Computed values

Pb4TeSSe2 [P4mm] by PBEsol -> length of lattice vector a 4.342 angstrom, cell length c 12.42 angstrom, density 8.127 g/cc, average nearest-neighbor distance ⟨d_NN⟩ 2.943 angstrom, smallest interatomic separation 2.822 angstrom
HgCd2MgSe4 [Cm] by PBEsol -> length of lattice vector a 14.23 angstrom, b 4.304 angstrom, cell length c 7.396 angstrom, density 5.701 g/cc, average nearest-neighbor distance ⟨d_NN⟩ 2.606 angstrom, cell angle beta (conventional cell) 100.2 °
Ru4Cu3Al3 [C2/m] by r2SCAN -> length of lattice vector a 14.91 angstrom, b 2.973 angstrom, cell length c 5.969 angstrom, density 8.674 g/cc, average nearest-neighbor distance ⟨d_NN⟩ 2.511 angstrom, cell angle beta (conventional cell) 102.1 °
SnPbCl6 [C2] by PBE+D3(BJ) -> length of lattice vector a 6.924 angstrom, b 11.98 angstrom, cell length c 6.026 angstrom, density 3.579 g/cc, average nearest-neighbor distance ⟨d_NN⟩ 2.525 angstrom, mean Sn–neighbor distance (6 nearest neighbors) 2.472 angstrom
zinc rhodate spinel by PBE -> length of lattice vector a 8.610 angstrom; vs experiment: a = 8.54 Å (powder)
cadmium germanium diarsenide (CdGeAs2) [Amm2], substitutional In on the Ge site (site 2 of 2), 1 in 8 by PBE -> length of lattice vector a 8.505 angstrom, b 8.414 angstrom, cell length c 12.12 angstrom, average distance from the dopant site to its 4 nearest neighbors 2.672 angstrom, lattice volume change on a per-atom basis 0.895 %
Zn3Cd2S3Te2 [R3m] by r2SCAN -> length of lattice vector a 4.159 angstrom, cell length c 50.84 angstrom
Mg2TiGeO6 [R3], Cu substituting for Mg (site 1 of 2), 1 in 8 by PBEsol -> length of lattice vector a 5.017 angstrom, cell length c 13.77 angstrom, average distance from the dopant site to its 6 nearest neighbors 2.100 angstrom, lattice volume change on a per-atom basis -0.107 %
ordered Mg0.5Zn0.5O [R3m] by PBE -> length of lattice vector a 3.268 angstrom, cell length c 31.91 angstrom
Cs3Y3N2 [P-62m] by PBE -> length of lattice vector a 7.037 angstrom, cell length c 7.420 angstrom
CaGeSi [Cm], substitutional As on the Si site, 1 in 12 by PBE -> length of lattice vector a 6.786 angstrom, b 3.921 angstrom, cell length c 5.755 angstrom, average distance from the dopant site to its 3 nearest neighbors 2.583 angstrom, lattice volume change on a per-atom basis 0.153 %
rutile tin(IV) oxide [P4_2/mnm], substitutional In on the Sn site, 1 in 8 by PBE -> length of lattice vector a 4.851 angstrom, cell length c 3.250 angstrom, average distance from the dopant site to its 6 nearest neighbors 2.165 angstrom, lattice volume change on a per-atom basis 1.674 %
NbSi2C3 [P3m1], substitutional Y on the Nb site, 11.1% Y by PBEsol -> length of lattice vector a 3.163 angstrom, cell length c 8.095 angstrom, average distance from the dopant site to its 4 nearest neighbors 2.266 angstrom, lattice volume change on a per-atom basis 1.196 %
HfTa2C3 [P-3m1] by PBE -> length of lattice vector a 3.205 angstrom, cell length c 7.847 angstrom, density 13.71 g/cc, average nearest-neighbor distance ⟨d_NN⟩ 2.257 angstrom, smallest interatomic separation 2.246 angstrom
NbTaO5 [Pmm2], substitutional N on the O site (site 3 of 6), 5% N by PBEsol -> length of lattice vector a 3.832 angstrom, b 12.97 angstrom, cell length c 3.923 angstrom, average distance from the dopant site to its 2 nearest neighbors 1.996 angstrom, lattice volume change on a per-atom basis 0.664 %
Bi2Al4O9 [Pbam], N substituting for O (site 4 of 4), 1 in 18 by PBEsol -> length of lattice vector a 7.653 angstrom, b 8.200 angstrom, cell length c 5.716 angstrom, average distance from the dopant site to its 2 nearest neighbors 1.837 angstrom, lattice volume change on a per-atom basis 0.215 %